{"compound": "KAlSnO4", "space_group": "P31c", "method": "rSCAN", "calculated Eg [eV]": 3.34}
{"compound": "AgCuNiSn", "space_group": "Pmm2", "method": "vdW-DF-C09", "calculated Eg [eV]": 0.00}
{"compound": "LaBiAl2O6", "space_group": "I-42m", "method": "r²SCAN0", "calculated Eg [eV]": 4.85}
{"compound": "In3As2Sb", "space_group": "P3m1", "method": "HSE03", "calculated Eg [eV]": 0.00}
{"compound": "Ba2ZrSnO6", "space_group": "P4/mmm", "system": "+3% biaxial strain in the (100) plane", "method": "DFT (r2SCAN)", "calculated Eg [eV]": 2.31, "measured": "unstrained BaZr0.5Sn0.5O3 (alloy, Pm-3m): band gap 4.2 eV (UV-vis diffuse reflectance at room temperature)"}
{"compound": "beta-Li3VO4", "system": "biaxially strained by +0.75% in the (001) plane", "method": "r²SCANh", "calculated Eg [eV]": 5.29, "measured": "unstrained Li3VO4 (Pmn21): optical gap 3.87 eV (single crystal, UV-visible transmission edge)"}
{"compound": "CsPbSnCl5", "space_group": "Fmmm", "method": "PBE0", "calculated Eg [eV]": 4.76}
{"compound": "Pt3Se4Te2", "space_group": "P3m1", "system": "+1% biaxial strain in the (0001) plane", "method": "rev-vdW-DF2", "calculated Eg [eV]": 0.00}
{"compound": "AlBNSb", "space_group": "Pmm2", "system": "P = 4.5 GPa", "method": "r²SCAN+D4", "calculated Eg [eV]": 0.00}
{"compound": "In3GaS4", "space_group": "I422", "system": "P = 0.5 GPa", "method": "HSEsol", "calculated Eg [eV]": 0.65}
{"compound": "anti-Ruddlesden-Popper Sr4Sb2O", "space_group": "I4/mmm", "method": "DFT (r2SCAN)", "calculated Eg [eV]": 1.33}
{"compound": "hexagonal ZnS", "method": "HSE06@PBE", "calculated Eg [eV]": 3.46, "measured": "band gap 3.91 eV (2H, 2 K, gap at Gamma)"}
{"compound": "CuAuReCl6", "space_group": "R3", "method": "PW91", "calculated Eg [eV]": 0.28}
{"compound": "NiAu", "space_group": "P4/mmm", "system": "spins ferromagnetic", "method": "r²SCAN+rVV10", "calculated Eg [eV]": 0.00}
{"compound": "HfZr2TiSe8", "space_group": "P-42m", "method": "hybrid DFT (HSE06)", "calculated Eg [eV]": 1.02}
{"compound": "HfZr3O8", "space_group": "I-42m", "method": "DFT (PBEsol)", "calculated Eg [eV]": 4.09}
{"compound": "OsGe", "space_group": "P213", "system": "biaxially strained by +0.8% in the (111) plane", "method": "GW (G0W0@PBE)", "remark": "doubtful: the step to a band edge, which was taken from another method's bands, may not hold here", "calculated Eg [eV]": 0.63}
{"compound": "Si4C3Ge", "space_group": "Pmm2", "system": "P = 2 GPa", "method": "GFN1-xTB (tight binding)", "calculated Eg [eV]": 0.00}
{"compound": "Ti2WMoAl12", "space_group": "I4/mmm", "system": "P = 9 GPa", "method": "DFT (PBE)", "calculated Eg [eV]": 0.00}
{"compound": "rutile HfO2", "space_group": "P42/mnm", "method": "DFT (r2SCAN)", "calculated Eg [eV]": 4.53, "measured": "HfO2 (phase not stated): band gap 5.8 eV (approximate value)"}
{"compound": "MgCdSn2O4", "space_group": "Pm", "method": "HSE06@PBE", "calculated Eg [eV]": 1.34}
{"compound": "β-GaSe", "method": "GW (G0W0@PBE)", "calculated Eg [eV]": 1.79, "measured": "band gap 2.09 eV (hexagonal)"}
{"compound": "ZrTiN2", "space_group": "R-3m", "system": "P = 10 GPa", "method": "DFT (PBE)", "calculated Eg [eV]": 0.00}
{"compound": "Sc2InAlN4", "space_group": "Cmmm", "system": "+2% [100] uniaxial strain, lateral dimensions fixed", "method": "LAK", "calculated Eg [eV]": 1.51}
{"compound": "Ge4S3Se5", "space_group": "C2", "system": "biaxially strained by -1% in the (001) plane", "method": "DFT-LDA", "calculated Eg [eV]": 1.22}
{"compound": "InB7N8", "space_group": "P-6m2", "method": "DFT-LDA", "calculated Eg [eV]": 0.00}
{"compound": "As2Se3", "system": "sheet, +2.4% biaxial strain in its plane", "method": "DFT-LDA", "calculated Eg [eV]": 1.41}
{"compound": "Cu2MnPtS4", "space_group": "I-42m", "method": "DFT (PBEsol)", "calculated Eg [eV]": 0.00}
{"compound": "In2GaAlO6", "space_group": "Cm", "method": "DFT (PBE)", "calculated Eg [eV]": 1.50}
{"compound": "RbGeBrI2", "space_group": "Cm", "method": "DFT (PBE)", "calculated Eg [eV]": 1.49}
{"compound": "MgGaAlSe4", "space_group": "I-4", "method": "hybrid DFT (HSE06)", "calculated Eg [eV]": 3.34}
{"compound": "InAlS3", "space_group": "Cm", "method": "DFT (PBE)", "calculated Eg [eV]": 1.14}